Simulation summary

When SrIF5 (space group Cm) is calculated with PBE0 (remark: without LO-TO splitting), the highest Γ-point phonon frequency is 510 cm⁻¹.
We ran DFT (PBEsol) on HfPN (space group P4/nmm) and found that its formation energy from the elements is -1.24 eV per atom.
We ran DFT (r2SCAN) on the (211) surface plane of RaNbO3 (space group Pm-3m) and found that its surface energy is 1.30 J m-2.
When the (010) surface plane of Rb3Ge2Br7 (space group P2_1/c) is calculated with r2SCAN+rVV10, the surface energy is 0.20 J m-2.
We ran hybrid DFT (HSE06) on Sr5Ta4O15 (space group P-3m1) and found that its net magnetic moment μ is 0.00 Bohr magnetons per atom.
When ordered In0.5Al1.5Te3 (space group Pm) (gap: HSE06, wavelength: 589, thickness: 500) is calculated with r2SCAN with independent particles and HSE06's gap, the polarization anisotropy of the absorption onset is 0.84 eV, the optical absorption coefficient α at 589 nm is 1.68 per μm, the theoretical maximum solar cell efficiency for a film 500 nm thick is 20.8 % and the independent-particle electronic dielectric constant is 7.37.
We ran DFT (r2SCAN) on the (10-11) surface of LiTl2CrF6 (space group P-3m1) and found that its ionisation energy is 5.48 eV.
When Zn3Al (space group R-3m) is calculated with DFT (r2SCAN), the K0 is 89 GPa.
We ran a learned potential, on a structure that the potential relaxed and DFT didn't on K3PtIn (space group P-6m2) and found that its V_MLIP (MLIP-relaxed geometry, not DFT-relaxed) is 44.95 Å3/atom, its formation energy from a machine-learning potential on its own relaxed structure without DFT relaxation is -0.109 eV per atom and its machine-learned force field energy above the hull of competing phases (MLFF-optimised geometry, not optimised by DFT) is 103 meV/atom.
We ran DFT (r2SCAN) on FeCoSi2 (space group P2_1/m) and found that its highest magnetic moment on any atom is 1.71 Bohr magnetons, its spontaneous magnetization is 0.00 T, its Fermi-level spin polarization magnitude is 0.00 % and its ferromagnetic stabilization energy relative to the lowest competing magnetic order is -43 meV per magnetic atom.
We ran DFT (r2SCAN) on Mn5Ga2Al (space group I4/mmm) and found that its ρ is 6.52 g cm⁻³, its signed distance to the hull of all other phases (positive above) is 29 meV/atom, its cohesion energy is 3.38 eV per atom and its total DOS at the Fermi energy is 0.49 per eV per atom.
We ran hybrid DFT (HSE06) on Ba2Pb (space group P63/mmc) and found that its net magnetic moment μ is 0.00 Bohr magnetons per atom.
When PtHfO4 (space group Pmn2_1) is calculated with DFT (r2SCAN), the ρ is 10.39 g cm⁻³, the signed distance to the hull of all other phases (positive above) is 39 meV/atom and the cohesion energy is 6.08 eV per atom.
We ran G0W0 from r2SCAN (with r2SCAN's spin-orbit coupling added) on beryllium telluride (BeTe) (space group P6_3mc) and found that its theoretical minimum direct band gap (G0W0+SOC) is 3.97 eV and its theoretical minimum direct gap minus fundamental gap from G0W0 with spin-orbit coupling is 0.89 eV.
Experiment gives TiSe (P63/mmc) a volume of 17.06 Å³/atom (diffraction). We ran r2SCAN+D4 on NiAs-type TiSe (space group P63/mmc) and found that its atomic volume is 17.8 Å3/atom.
When LiBO2 (space group C2/m) (gap: HSE06, wavelength: 589, thickness: 500) is calculated with r2SCAN with independent particles and HSE06's gap, at long wavelengths, the n(0) (IPA) is 1.60 and the long-wavelength birefringence in the independent-particle approximation is 0.243.